Li5GaS4 (P21/m, no. 11) by TASK → calculated excess of the least direct gap over the band gap in TASK 0.29 eV
SrLaTe2 (Pnma, no. 62) by PBE → volume 36 Å³/atom
LiSiN (P63mc, no. 186) by r2SCAN+rVV10 → density 2.53 g/cm³, energy above competing phases 306 meV/atom, cohesive energy 4.44 eV/atom
tellurium dioxide (I-42d, no. 122) by r2SCAN+D4 → calculated least direct gap 2.71 eV; vs experimental value: TeO2 (alpha-TeO2 (paratellurite), P41212): smallest direct gap 3.79 eV (powder, diffuse reflectance spectroscopy)
LiMn4O8 (Cm, no. 8) by r2SCAN+U → calculated band gap 1.0 eV
Na2DyScSe4 (R-3m) by PBEsol → energy to lift an f electron into the empty bands, in the Hubbard-I limit 5.1 eV
Cr2RhVS6 (R-3) by r2SCAN+rVV10 → largest atomic moment 2.68 μB, magnetisation 0.00 T, lead of parallel spins over the best other order -6.4 meV per magnetic atom
Ba2Be2Al2O7 (R-3m, no. 166) by PBE → net magnetic moment 0.0 μB/atom